Compound, Symmetry, System, Theory, Remark, Result, measured
monoclinic AlCu, C2/m, "(100) slab, 17.3 Å film", PET-OMat-S (machine-learned potential), -, surface energy 0.77 J/m2, -
monoclinic Bi2Sb2S3Te2Se, Cm, "atomically thin sheet, 2 layers", SevenNet-l3i5+D3(BJ) (machine-learned potential), -, cleavage energy 0.45 J/m2, -
M'-yttrium orthotantalate, -, "neutral O vacancy (V_O) (3-fold site), 24-atom cell", DFT (PBE), -, largest shift of a host atom 0.210 Å, -
orthorhombic WSSe, Imm2, "atomically thin sheet, 1 layer", PBE+D3(BJ), -, ionization energy 5.31 eV, -
monoclinic Na2ZnSnO4, C2/m, -, DFT (PBEsol), without LO-TO splitting, highest zone-center phonon frequency 560 cm-1, -
hexagonal Al4B4N4As3P, P-6m2, -, mBJ, doubtful: the gap is so narrow that the bands may be inverted, mean electron effective mass 0.13 m_e, -
Si4CGe3, Pm, -, DFT (PBEsol), -, computed gap between filled and empty levels 0.000 eV, -
rock-salt PbTe, Fm-3m, -, DFT (PBEsol), -, lattice constant a 6.436 Å; density 8.341 g/cm³; mean distance to the nearest neighbour 3.218 Å; shortest distance between two atoms 3.218 Å, "a = 6.461 Å (single crystal, undoped), density 8.164 g/cm³ (cubic, 298 K)"
hcp aluminium, P6_3/mmc, "(0001) slab, 11.7 Å film", DFT (PBE), -, work function 3.90 eV, Al (Fm-3m): work function 4.1 eV (gate electrode metal)
orthorhombic BaF2, Pnma, "(001) surface, 4.0 Å film", HSE03, -, electron affinity 1.16 eV, -
Ca2HfSnO6, P21/c, -, DFT-LDA, -, volume 12.1 Å³/atom, -
orthorhombic LaCoAl4, Pmma, "(001) slab, 6.9 Å film", DFT-LDA, doubtful: it includes the strain energy of another functional's geometry, surface energy 1.36 J/m2, -
wurtzite zinc telluride, -, "(10-10) slab, 11.3 Å film", HSE06@PBE, -, computed band gap 2.40 eV, "ZnTe (P63mc): band gap 2.3 eV (nanostructure, micro-photoluminescence of single nanowires at room temperature)"
orthorhombic In3AsSb2, Imm2, "(010) slab, 6.8 Å film", DFT (PBEsol), -, mean distance to the nearest neighbour 2.711 Å; distance between the film's outermost nuclei 5.071 Å; shortest distance between two atoms 2.651 Å, -
wurtzite ZnO, P63mc, -, HSE06@PBE, -, computed band gap 2.58 eV, "band gap 3.3 eV (adamantine, 300 K)"
rhombohedral cadmium metastannate, R32, "Nb-for-Sn substitution (Nb_Sn), 1 in 8", DFT (r2SCAN), -, computed widest gap near the Fermi level 1.368 eV; computed gap between filled and empty levels 0.000 eV, undoped CdSnO3 (Pnma): band gap 3.0 eV (powder)